First-principles data

crystal  space group  case  functional  remark  result  measured
TiSe2  P63/mmc  -  DFT (LDA)  -  mean atomic volume 20.4 Å3/atom  TiSe2 (P-3m1): volume = 21.60 Å³/atom (diffraction)
AlGaN2  P3m1  -  SevenNet-l3i5+D3(BJ) (machine-learned potential)  -  elastic modulus C44 91.65 GPa; νH 0.270; empirically predicted hardness HV 15.70 GPa; longitudinal wave speed cL in a polycrystal 8.342 km/s; transverse elastic wave velocity in the polycrystal 4.686 km/s; ΘD (elastic) 699.3 K  -
ZrTiO4  P21/m  -  rSCAN  -  calculated lowest direct bandgap 3.764 eV  ZrTiO4 (alloy, Pbcn): band gap = 3.65 eV (diffuse reflectance at room temperature)
SiSn  I-4m2  at 3 GPa  DFT-PBE  -  mean atomic volume 21.1 Å3/atom  -
MgGeO2  P4mm  -  DFT (LDA)  doubtful  directionally averaged hole effective mass (harmonic mean) 2.104 m₀  -
ε-Ag3Sn  Pmmn  +1.5% biaxial strain in the (010) plane  DFT-PBEsol  -  average DOS within approximately ±0.2 eV of the Fermi level 0.271 states/eV per atom; direction-averaged in-plane stress σip (positive for tension) 2.192 GPa  -
MoTi  Cmmm  +1% biaxial strain in the (001) plane  DFT-PBEsol  -  average DOS within approximately ±0.2 eV of the Fermi level 1.165 states/eV per atom; average Fermi velocity 4.494 10⁵ m/s  -
CdTlI3  Cmcm  -  PET-MAD-S 1.6 (machine-learned potential)  without LO-TO splitting  top zone-centre optical mode 114 1/cm  -